First-principles data

Compound; Symmetry; System; Functional; Remark; Result; experiment
NaCl-type iron mononitride; -; -; PBE; "not the ground state; doubtful"; bulk modulus K 81 GPa; FeN (P63/mmc): bulk modulus = 185 GPa (single crystal, single-crystal synchrotron XRD in a diamond anvil cell)
half-Heusler MgCuSb; -; -; r²SCAN; -; average volume per atom 20 A^3/atom; volume = 19.55 Å³/atom (diffraction)
Ta2Mo2Se5Te3; P3m1, #156; -; PBE; doubtful; electronic DOS in a window of about ±0.4 eV centered on the Fermi energy 0.441 states/eV per atom; -
zinc(II) oxide (ZnO); P63/mmc, #194; -; LDA; -; enthalpy of formation -1.4 eV atom⁻¹; ZnO (wurtzite, P63mc): formation enthalpy = -350 kJ/mol (300 K)
otavite (CdCO3); R-3c; -3.6% biaxial strain in the (10-10) plane, other dimensions held; HSE06@PBE; -; calculated minimum vertical band gap 5.591 eV; -
MnPtPd2Ni4; P4mm; -; r²SCAN; -; "volumetric mass density 11.33 g/cc; average nearest-neighbor distance ⟨d_NN⟩ 2.556 angstrom; a-axis lattice constant 3.728 angstrom; lattice constant c 7.357 angstrom; mean Mn-site bond distance (CN = 12) 2.607 angstrom"; -
WSSe; P-3m1, #164; +2% isotropic strain within the (0001) plane; r²SCAN; doubtful: the gap is so narrow that the bands may be inverted; hole effective mass m_h* harmonically averaged over directions 0.744 m₀; -
GeZrO4; Pmmn; -; MACE-MPA-0 (machine-learned potential); doubtful: it relaxed to a cell whose proportions differ from the given one's by over 8%; average volume per atom 11 A^3/atom; GeZrO4 (I41/a): volume = 10.41 Å³/atom (diffraction)
BaCaTi2O6; P4/mmm, #123; +1.5% isotropic strain within the (110) plane; r²SCAN; -; "energy relative to the unstrained structure 5.918 meV atom⁻¹; direction-averaged in-plane stress σ_ip (positive for tension) 5.424 GPa"; -
WMo6; Fmmm; -3% biaxial strain in the (010) plane; PBEsol; -; "distance from tungsten to the furthest atom in its first coordination sphere 2.737 angstrom; lattice strain Δd/d_0 of the (010) planes 2.697 %"; -
TiTaO4; Cmmm; at 10 GPa; WC; -; "electronic DOS in a window of about ±0.2 eV centered on the Fermi energy 0.579 states/eV per atom; maximum site-projected spin moment 0.000 μ_B"; -
NaPb3; Pm-3m; -; r²SCAN; -; electronic DOS in a window of about ±0.2 eV centered on the Fermi energy 0.483 states/eV per atom; -
Sr2TiSnO6; P4/mmm, #123; pressurized to 3 GPa; PBEsol; -; softest optical mode frequency at q = 0 (negative if unstable) -165.4 1/cm; -
B2NP; P3m1, #156; -; LDA; -; electronic DOS in a window of about ±0.2 eV centered on the Fermi energy 0.174 states/eV per atom; -
RuNiSi4; P4/mmm, #123; +3% biaxial (110) strain at constant perpendicular cell length; PBE; -; "electronic DOS in a window of about ±0.2 eV centered on the Fermi energy 0.362 states/eV per atom; energy relative to the unstrained structure 25.30 meV atom⁻¹; direction-averaged in-plane stress σ_ip (positive for tension) 8.923 GPa"; -
HfSnSi2O8; Pm, #6; +2% isotropic strain within the (001) plane; r²SCAN; -; calculated minimum vertical band gap 3.005 eV; -
NbReSSe3; P3m1, #156; -; r2SCAN+rVV10; doubtful: it includes the strain energy of another functional's geometry; enthalpy of formation -0.6 eV atom⁻¹; -
TaMo2ReS8; Pmm2, #25; -1.5% biaxial (010) strain at constant perpendicular cell length; vdW-DF-C09; -; calculated minimum vertical band gap 1.468 eV; -
beta-trilithium phosphate; -; pressurized to 3 GPa; PBEsol; -; effective mass of electrons 0.62 m₀; -
ScB7N8; Cm; -; PBE+D3(BJ); -; "shortest B–neighbor distance in the first coordination shell 1.390 angstrom; distance from boron to the furthest atom in its first coordination sphere 1.666 angstrom"; -
rock salt yttrium monobismuthide; Fm-3m, #225; -; MACE-MPA-0 (machine-learned potential); -; average volume per atom 32 A^3/atom; -
Pt2GeSi; Pmma, #51; +1.5% isotropic strain within the (001) plane; PET-OMat-S (machine-learned potential); -; "energy relative to the unstrained structure 4.936 meV atom⁻¹; direction-averaged in-plane stress σ_ip (positive for tension) 3.303 GPa"; -
hafnium(IV) selenide (HfSe2); -; nanosheet; PBE; -; calculated minimum vertical band gap 1.492 eV; -
NbWS4; Cm, #8; -; rev-vdW-DF2; -; average volume per atom 18 A^3/atom; -